DFT results

[r2SCAN] TiZr6Bi (space group P3): average DOS within approximately ±0.4 eV of the Fermi level = 1.341 states/eV per atom, total energy with respect to the Pm-3-ordered phase = -4.952 meV per atom
[PBEsol] Ba4Ta2O9 (space group P63/m), at 8 GPa: cell volume per atom = 16.0 A^3/atom [measured: Ba4Ta2O9 (P63/m) at ambient pressure: volume 17.83 Å³/atom (diffraction)]